Computed values

Ag (space group Im-3m) was studied in r²SCAN, where its average volume per atom equals 18 Å3/atom. Experimentally, Ag (Fm-3m) has a volume of 17.06 Å³/atom (diffraction).
Within PET-MAD-S 1.6 (machine-learned potential), HfTiAg (space group I4mm) is found to have an average volume per atom of 19 Å3/atom.
Within r²SCAN, ordered Ba0.5Sr0.5HfO3 (space group Fm-3m) is found to have an average volume per atom of 14 Å3/atom.
In2NSb (space group P-4m2) was studied in PW91, where its average volume per atom equals 25 Å3/atom.
L12 TiZn3 (space group Pm-3m) was studied in GGA-PBEsol, where its average volume per atom equals 14 Å3/atom. Measurements on it find a volume of 15.20 Å³/atom (diffraction).
rutile SnO2 (P = 12 GPa) was studied in GGA-PBE, where its average volume per atom equals 12 Å3/atom. Experimentally, SnO2 (P42/mnm) at ambient pressure has a volume of 11.97 Å³/atom (diffraction).
WGeO4 (space group F-43m) (P = 1.5 GPa) was studied in MACE-MPA-0 (machine-learned potential), where its average volume per atom equals 31 Å3/atom.
ordered In0.75Ga0.25As (space group R3m) was studied in r²SCAN, where its average volume per atom equals 27 Å3/atom.
Within GGA-PBEsol, ordered Cu3Sn0.5Si0.5 (space group Pmm2) is found to have an average volume per atom of 13 Å3/atom.
In2S (space group Pn-3m) was studied in GGA-PBE, where its average volume per atom equals 47 Å3/atom.
Zr3SSe4Te (space group P3m1) was studied in PBE+D3(BJ), where its average volume per atom equals 25 Å3/atom.
K2AgSbF6 (space group Fm-3m) was studied in r²SCAN, where its average volume per atom equals 19 Å3/atom.
CoIr2NiSi4 (space group Pm) (-1.5% biaxial strain in the (001) plane) was studied in SevenNet-0 (machine-learned potential), where its average volume per atom equals 13 Å3/atom.
Within r2SCAN+D3(BJ), zinc-blende CdTe (space group F-43m) (+0.75% biaxial strain in the (001) plane) is found to have an average volume per atom of 35 Å3/atom. Experiment gives unstrained CdTe (F-43m) a volume of 34.01 Å³/atom (diffraction).
Within r²SCAN, Pb2NCl (space group R-3m) (P = 3 GPa) is found to have an average volume per atom of 21 Å3/atom.
Within r²SCAN, ordered Ga0.25Al0.75N (space group Pmm2) is found to have an average volume per atom of 11 Å3/atom.
Within PET-OMat-S (machine-learned potential), Li3Co4O4F3 (space group I4/mmm) ((001)-plane biaxial strain: +2%) is found to have an average volume per atom of 10 Å3/atom.
NaEuHf2F11 (space group I4/m) was studied in PBE+U, where its average volume per atom equals 13 Å3/atom.
Within EAM (force field), CoPtPdNi (space group P4mm) is found to have an average volume per atom of 13 Å3/atom.
RhF3 (space group R-3c) was studied in SevenNet-0 (machine-learned potential), where its average volume per atom equals 13 Å3/atom. As measured, it has a volume of 11.64 Å³/atom (diffraction).
Pt2Pd2GeSi3 (space group Pm) (-1.2% uniaxial strain along [100]) was studied in GGA-PBEsol, where its average volume per atom equals 15 Å3/atom.
Within GGA-PBEsol, SrHg4S5 (space group R-3m) is found to have an average volume per atom of 22 Å3/atom.
Within PET-OMat-S (machine-learned potential), NbV2In (space group Ama2) (-0.75% biaxial strain in the (001) plane) is found to have an average volume per atom of 17 Å3/atom.
Within MACE-MPA-0 (machine-learned potential), La5YO9 (space group Cm) (-2.4% biaxial strain in the (010) plane) is found to have an average volume per atom of 16 Å3/atom.
La2ScLuO6 (space group P3m1) was studied in SevenNet-l3i5 (machine-learned potential), where its average volume per atom equals 14 Å3/atom.
Within PW91+U, cubic BaMoO3 is found to have an average volume per atom of 14 Å3/atom.
rock-salt HfC (space group Fm-3m) was studied in GGA-PBEsol, where its average volume per atom equals 12 Å3/atom.
Within GFN1-xTB (tight binding), TiN ((001)-plane biaxial strain: +0.75%) is found to have an average volume per atom of 9 Å3/atom. Experiment gives unstrained TiN (Fm-3m) a volume of 9.51 Å³/atom (diffraction).
Within r²SCAN, AgIn (space group Pm) ((001)-plane biaxial strain: +1.6%) is found to have an average volume per atom of 21 Å3/atom.
ZnSiN2 (space group P3m1) (+3.6% biaxial strain in the (0001) plane) was studied in GGA-PBEsol, where its average volume per atom equals 11 Å3/atom.
ordered Ge0.5Si0.5O2 (space group I41md) was studied in GGA-PBEsol, where its average volume per atom equals 9 Å3/atom.
Bi2RuFeO6 (space group R3) (-1% biaxial strain in the (11-20) plane) was studied in SevenNet-0 (machine-learned potential), where its average volume per atom equals 13 Å3/atom.